Simulation summary

Crystal; Symmetry; System; Functional; Result; measured
zinc-blende ZnSe(110); -; film thickness 5.9 Å; revPBE; electron affinity 3.5 eV; electron affinity 4.12 eV ((110) face, photoemission ionisation energy minus band gap)
pyrite-type palladium disulfide; -; -; r2SCAN meta-GGA; volume 17 Å³ per atom; PdS2 (Pbca): volume 18.99 Å³/atom (diffraction)
face-centered cubic cobalt; -; -; DFT (PBE); length of lattice vector a 3.521 Å; a = 3.537 Å
NiCo2Si6; P-3m1, #164; point defect Al_{Co}, with 12.5% aluminum; DFT (PBEsol); near-Fermi-level density of states (DOS, window half-width ≈ 0.4 eV) 0.250 states/eV per atom; -
ZrHf2S6; C2/m, #12; -; PBE+D3(BJ); average layer spacing d_avg 5.742 Å; -
ZnCu2Zr3; Fd-3m, #227; neutral point defect Cu_{Zr}, 24-atom simulation cell; DFT (PBEsol); "mean outward relaxation of the nearest neighbours around the defect -0.052 Å; maximum host-atom displacement 0.106 Å"; -
TiBaSi3O9; P-6c2, #188; neutral point defect Ti_{i}, 28-atom simulation cell; r2SCAN meta-GGA; maximum host-atom displacement 0.292 Å; -
CoFeSi4; C2/m, #12; -; DFT (PBEsol); volume 13 Å³ per atom; -
h-Al2Ti(100); -; film thickness 7.9 Å; r2SCAN meta-GGA; surface formation energy 1.9 J/m²; -
thenardite (sodium sulfate); Fddd, #70; (001) facet, film thickness 9.3 Å; DFT (PBEsol); "average nearest-neighbor distance ⟨dNN⟩ 1.728 Å; distance between the top and bottom atomic planes of the slab 7.867 Å; shortest nearest-neighbor distance 1.485 Å"; -
Si2CGe; P3m1; -; DFT (PBEsol); volume 15 Å³ per atom; -
BiTeI (bismuth telluroiodide); P63mc, #186; freestanding sheet, 2L; PBEsol+D3; calculated VBM–CBM gap 1.2 eV; bulk BiTeI (P3m1): optical gap 0.46 eV (light polarised E parallel to c, possibly direct transition)